crystal, symmetry, system, functional, remark, result, expt.
rhombohedral AlGaO₃, R3̄, -, r2SCAN+D4, -, formation enthalpy -2.74 eV per atom, -
monoclinic As₄CrHf, Cm, -, PET-OMat-S (machine-learned potential), -, formation enthalpy -0.34 eV per atom, -
cubic Cu₂O, Pn3̄m, -, revPBE, without LO-TO splitting, highest optical phonon frequency at Γ 585 cm-1, "highest zone-centre phonon 605 cm⁻¹ (cuprite, single crystal, infrared reflectance with Kramers-Kronig transformation)"
orthorhombic Br₅CdClCs₂Sn, Amm2, -, HSE06@PBE, "doubtful: the step to a band edge, which was taken from another method's bands, may not hold here", calculated bandgap 1.16 eV, -
cubic GaIn₃P₄, P4̄3m, -, PET-OMat-S (machine-learned potential), -, mean atomic volume 25.0 Å³ per atom, -
hexagonal Fe₃Mn, P6̄m2, -, DFT-PBEsol, -, electronic DOS in a window of about ±0.2 eV centered on the Fermi energy 1.205 states/eV per atom; mean Fermi speed 3.196 10⁵ m/s, -
rhombohedral Au₅Ga, R32, ε_biax = +2% in the (112̄0) plane, PBEsol+D3(BJ), -, electronic DOS in a window of about ±0.2 eV centered on the Fermi energy 0.303 states/eV per atom, -
Ta5Ge3, I4/mcm, on the lattice of Mo5Ge3, DFT-PBEsol, -, electronic DOS in a window of about ±0.4 eV centered on the Fermi energy 0.441 states/eV per atom, -
trigonal SeTe₂Zn₃, P3m1, -, DFT-PBEsol, -, electron effective mass 0.09 m_e, -
GeS, R3m, -, DFT-PBEsol, -, K_0 54 GPa, "GeS (alpha-SnS type, Pnma): bulk modulus 40.7 GPa"
rhombohedral Ga₃O₆Sc, R3, -, SevenNet-l3i5 (machine-learned potential), -, elastic constant C44 64.83 GPa; Poisson's ratio (Voigt–Reuss–Hill average) 0.323; v_L (polycrystal) 7.129 km s⁻¹; transverse acoustic velocity v_T in polycrystalline form 3.647 km s⁻¹; Debye temperature derived from elastic moduli 554.8 K, -
Pb5SSeTe3, I4mm, -, DFT (LDA), -, mean atomic volume 30.5 Å³ per atom, -
SeTaTe, -, two-dimensional (2D) nanosheet, DFT-PBEsol, -, WF 5.01 eV, -
trigonal InO₃Sc, P3m1, -, mBJ, doubtful, hole conductivity effective mass (directional harmonic mean) 1.583 m_e, -
B3 OZn, -, -, AM05, -, mean atomic volume 11.8 Å³ per atom, "OZn (P63mc): volume 11.90 Å³/atom (293 K, diffraction)"
orthorhombic Ag₂Au₂SSe, Amm2, -, SevenNet-0 (machine-learned potential), -, K_0 30 GPa, -